Simulation summary

ordered Cd0.5Zn0.5O (R3m, No. 160) by PET-OMat-S (machine-learned potential) → volume 14.6 Å³/atom
HfTiVN3 (P3m1), +1.6% biaxial strain in the (11-20) plane by GGA-PBE (remark: doubtful) → lattice constant a 3.104 Å, lattice constant c 7.493 Å, density 8.598 g/cm³, mean distance to the nearest neighbour 2.145 Å, shortest distance from V to its first shell of neighbours 2.110 Å, longest distance from V to its first shell of neighbours 2.177 Å
PdRuMn6 (P-6m2, No. 187) by DFT-LDA → density of states within about 0.2 eV of the Fermi level 1.089 states/eV per atom
ordered ScIn0.5Al0.5O3 (P-6m2, No. 187) by r²SCAN → computed smallest direct gap 3.259 eV
manganese telluride (P63/mmc, No. 194) by WC (remark: doubtful) → density of states within about 0.2 eV of the Fermi level 0.342 states/eV per atom
NbPbSr2O6 (P4/mmm, No. 123) by SevenNet-l3i5 (machine-learned potential) → elastic constant C11 229.2 GPa, elastic constant C12 56.84 GPa, elastic constant C13 37.35 GPa, elastic constant C33 203.0 GPa, elastic constant C44 -187.2 GPa
silicon carbide (P63/mmc, No. 194) by SCAN (remark: doubtful: it includes the strain energy of another functional's geometry) → formation energy 0.51 eV/atom [measured: SiC (3C, F-43m): formation enthalpy -62.7 kJ/mol (298 K)]
TaHfSSe3, sheet, ε_biax = -1.6% in plane by GGA-PBEsol → energy relative to the unstrained cell 5.962 meV/atom, mean in-plane stress, positive in tension -1.678 N/m
rock-salt cerium monosulfide, fixed LaS cell by DFT-LDA → mean Fermi velocity 1.115 10⁵ m/s, largest spin moment on one atom 0.314 μB [measured: unstrained CeS (Fm-3m): ordered moment 0.57 μB (for Ce, at a low temperature)]
AgNi (R-3m, No. 166) by GGA-PBEsol → mean Fermi velocity 3.055 10⁵ m/s, largest spin moment on one atom 0.354 μB
ZnMg2STe2 (P3m1, No. 156) by GGA-PBE → electron effective mass 0.16 m_e
Ca2BiNbO6 (Pmm2) by GGA-PBEsol → volume 16.4 Å³/atom
NiAs-type titanium arsenide (P63/mmc, No. 194), under biaxial strain of +1.6% in the (0001) plane by GGA-PBEsol → lattice constant a 3.670 Å, lattice constant c 5.974 Å, density 5.853 g/cm³, mean distance to the nearest neighbour 2.592 Å, shortest distance from As to its first shell of neighbours 2.592 Å, longest distance from As to its first shell of neighbours 2.592 Å [measured: unstrained TiAs (B8_1, P63/mmc): a = 3.645, c = 6.109 Å (high temperature phase)]
Ga2CS (P3m1, No. 156) by GW (G0W0 from PBE) → computed band gap 1.91 eV
α-lithium gallate (R-3m, No. 166), uniaxial strain ∥ [11-20]: +1.2% by GGA-PBEsol (remark: without LO-TO splitting) → highest zone-center phonon 562 cm-1
MnMgTe2 (Pmn21, No. 31) by PET-OMat-S+D3(BJ) (machine-learned potential) (remark: not the ground state) → lowest optical phonon at the zone centre (negative if imaginary) 29.18 cm⁻¹
TaVO5 (Pm) by GGA-PBE → formation energy -2.52 eV/atom
ordered In0.75Al0.25N (Pm, No. 6), under biaxial strain of -0.75% in the (100) plane by PBE0@PBE → computed band gap 1.98 eV
strontium hafnate (P4/mbm, No. 127) by LAK → computed band gap 4.50 eV [measured: SrHfO3 (cubic perovskite, Pm-3m): band gap 6.1 eV]
Mg2ZnO3 (P-3m1), +1% biaxial strain in the (0001) plane by rigid-ion Morse (force field) → energy relative to the unstrained cell 1.804 meV/atom, mean in-plane stress, positive in tension 2.533 GPa
wurtzite magnesium selenide (P63mc, No. 186) by GGA-PBEsol (remark: without LO-TO splitting) → highest zone-center phonon 289 cm-1
ordered Sn0.5Ge0.25Si0.25O2 (I-4, No. 82) by PBE0@PBE → computed band gap 4.09 eV
ordered YSc0.5In0.5N2 (C2/m, No. 12), uniaxial strain ∥ [001]: -1.2% by GGA-PBEsol → energy relative to the unstrained cell 1.593 meV/atom, uniaxial stress, positive in tension -3.283 GPa
ZnBe2H6 (C222, No. 21) by HSE06@PBE → computed smallest direct gap 6.765 eV